DFT results

At the HSE06 hybrid DFT level, TaCo4Al3 in P4/mmm shows a density of states within about 0.2 eV of the Fermi level of 0.235 states/eV per atom.
According to SCAN0, BiCaLi in #194 (remark: doubtful: the step to a band edge, which was taken from another method's bands, may not hold here) has a calculated smallest direct gap of 1.678 eV.
According to r2SCAN+rVV10, C$_{6}$H$_{4}$BrNO$_{3}$ in #14 (at 1 GPa) has a calculated smallest direct gap of 1.572 eV.
According to HSE12, CoGeMn$_{2}$ in #123 (+3% biaxial strain in the (001) plane) (remark: doubtful: it relaxed to a cell whose proportions differ from the given one's by over 8%) has a density of states within about 0.2 eV of the Fermi level of 0.212 states/eV per atom, a spin polarisation near the Fermi level of 7.75 %, a largest spin moment on one atom of 4.354 μB, an energy relative to the unstrained cell of 12.68 meV/atom and a mean in-plane stress, positive in tension of 3.776 GPa.
According to optB86b-vdW, Cs2Rb2Hg2PAs in Pm has a density of states within about 0.2 eV of the Fermi level of 0.218 states/eV per atom.
According to rVV10, L12 Pt3Ga in Pm-3m has a density of states within about 0.2 eV of the Fermi level of 0.640 states/eV per atom and a mean Fermi velocity of 3.473 10⁵ m/s.
According to rVV10, Sn4H8N2S2 in C2/c has a volume of 16.4 Å³ per atom.
At the MACE-MPA-0 (machine-learned potential) level, CoMnNi$_{4}$ in #47 shows a bulk modulus of 173 GPa.
According to rVV10, C$_{8}$H$_{10}$N$_{2}$ in #14 (at 2 GPa) has a volume of 7.8 Å³ per atom. When C8H10N2 (P21/c) at ambient pressure is measured, the volume is 9.35 Å³/atom (295 K, diffraction).
At the r2SCAN meta-GGA level, CoGe$_{2}$Ir$_{3}$ in #187 shows a volume of 13.7 Å³ per atom.
According to r2SCAN meta-GGA, La$_{7}$O$_{12}$Y in #6 (at 12 GPa) has a lattice constant a of 6.070 Å, a lattice constant b of 3.497 Å, a lattice constant c of 13.39 Å, a density of 7.320 g/cm³, a mean distance to the nearest neighbour of 2.362 Å and a shortest distance from Y to its first shell of neighbours of 2.295 Å.
According to r2SCAN meta-GGA, BSSb in #166 has a density of states within about 0.2 eV of the Fermi level of 0.131 states/eV per atom.